DFT results

Calculations on CdH2O2 (P-3m1) with LDA yield an average volume per atom of 9.3 Å³/atom. Measurements on CdH2O2 (Cm) find a volume of 9.85 Å³/atom (diffraction).

With PW91, we obtain for Nb3VC2N2 (P3m1) a density of electronic states g(E) within roughly 0.2 eV on either side of the Fermi level of 0.575 states/eV per atom.

Calculations on ZnO (P4/nmm) with r2SCAN+rVV10 (remark: doubtful) yield a density of electronic states g(E) within roughly 0.2 eV on either side of the Fermi level of 0.028 states/eV per atom.

With HSE06@PBE, we obtain for orthorhombic PbO (shear strain of +2.25% between the [001] and [100] directions) a calculated smallest direct gap of 3.086 eV. Measurements on unstrained PbO (P4/nmm) find a smallest direct gap of 2.84 eV (300 K, optical absorption).

With PBEsol+D3, we obtain for MgZn2Se3 (P3m1) a calculated smallest direct gap of 1.451 eV.

Calculations on Sc4In3N7 (R-3m) (R-3m atomic arrangement with 29% mixed pairs) with PBE yield a formation enthalpy of -0.94 eV per atom.

Calculations on NaNSe2 (Imm2) with PBE yield an average volume per atom of 29.0 Å³/atom.

With PBE, we obtain for AgBi2 (R-3m) a density of electronic states g(E) within roughly 0.2 eV on either side of the Fermi level of 0.485 states/eV per atom, a Drude plasma energy ħω_p averaged over directions of 7.824 eV, an in-plane Drude plasma frequency of 8.461 eV, a Drude ħω_p (c-axis component) of 6.364 eV, an orientation-averaged ρλ product of 9.409 10⁻¹⁶ Ω m² and an ab-plane ρ × λ of 8.259 10⁻¹⁶ Ω m².

With rVV10, we obtain for Au2CuSn3 (P63/mcm) a density of electronic states g(E) within roughly 0.4 eV on either side of the Fermi level of 0.356 states/eV per atom.

With SevenNet-l3i5 (machine-learned potential), we obtain for ZrTi2Mo3N6 (P3m1) a lowest zone-centre optic mode frequency (negative when imaginary) of -75.01 cm-1.

With PBE, we obtain for a nanosheet of VTeSe (at the lattice parameters of NbTeSe) (remark: without LO-TO splitting) a maximum zone-center phonon frequency (no LO-TO splitting) of 288 cm-1.

Calculations on GeBiInTe4 (I-4m2) (under 2 GPa) with PBEsol (remark: doubtful) yield a density of electronic states g(E) within roughly 0.2 eV on either side of the Fermi level of 0.291 states/eV per atom.

With PBE, we obtain for Ni5Si3 (Cmmm) (remark: doubtful: it includes the strain energy of another functional's geometry) a formation enthalpy of -0.46 eV per atom.

Calculations on YScO3 (R32) with r2SCAN+rVV10 (remark: doubtful: it includes the strain energy of another functional's geometry) yield a formation enthalpy of -3.90 eV per atom.

Calculations on ordered Ge0.125Si0.875 (Cm) (initial space group Cm) with LDA (remark: doubtful: it includes the strain energy of another functional's geometry) yield a ΔE (vs. P1 phase) of -0.13 meV per atom.

With PBE, we obtain for Ag5CuGaSn (Pmm2) (+0.75% uniaxial strain along [100]) a density of electronic states g(E) within roughly 0.2 eV on either side of the Fermi level of 0.274 states/eV per atom, an E_strain of 0.258 meV per atom and a uniaxial stress (tension positive) of 0.623 GPa.

With PBEsol, we obtain for KSnS2 (R-3m) (+2% uniaxial strain along [0001]) an average volume per atom of 25.0 Å³/atom. Experimentally, unstrained KSnS2 (R-3m) has a volume of 24.89 Å³/atom (diffraction).

Calculations on cubic perovskite SrSnO3 (under 10 GPa) with r2SCAN yield an average volume per atom of 12.7 Å³/atom. As measured, SrSnO3 (Pnma) at ambient pressure has a volume of 13.07 Å³/atom (diffraction).

With SevenNet-l3i5 (machine-learned potential), we obtain for TiReSi (P-62m) ([0001] axis strained uniaxially by +2%) (remark: without LO-TO splitting) a maximum zone-center phonon frequency (no LO-TO splitting) of 364 cm-1.

Calculations on TiTaNb2Ru4 (Amm2) with PBE yield a density of electronic states g(E) within roughly 0.2 eV on either side of the Fermi level of 0.939 states/eV per atom.

With PBEsol, we obtain for RuCo3Si4 (R3) ([1-100] axis strained uniaxially by -1.5%) a density of electronic states g(E) within roughly 0.2 eV on either side of the Fermi level of 0.608 states/eV per atom, a spin polarization near E_F of -31.44 %, a maximum local spin moment of 0.250 Bohr magnetons, an E_strain of 2.343 meV per atom and a uniaxial stress (tension positive) of -4.522 GPa.

With rev-vdW-DF2, we obtain for ordered TlCl0.5I0.5 (Amm2) ((001) plane strained biaxially by -1.6%) an a-axis length of 4.941 Å, a unit-cell edge length b of 4.453 Å, a unit-cell parameter c of 12.59 Å, a density ρ of 6.848 g/cc, a nearest-neighbor distance averaged over all atoms of 3.147 Å and a shortest I–neighbor distance in the first coordination shell of 3.281 Å.

Calculations on InBNSb (Cm) (under 0.5 GPa) with PBE+D3(BJ) yield an average volume per atom of 17.9 Å³/atom.

Calculations on hexagonal Pd2Ge (P-62m) with PBEsol yield an a-axis length of 6.702 Å, a unit-cell parameter c of 3.406 Å, a density ρ of 10.73 g/cc, a nearest-neighbor distance averaged over all atoms of 2.521 Å, a shortest Ge–neighbor distance in the first coordination shell of 2.471 Å and a maximum first-shell bond length around germanium of 2.680 Å. When it is measured, a = 6.712, c = 3.408 Å (Fe2P type) and the density is 10.69 g/cm³ (Fe2P type, X-ray density).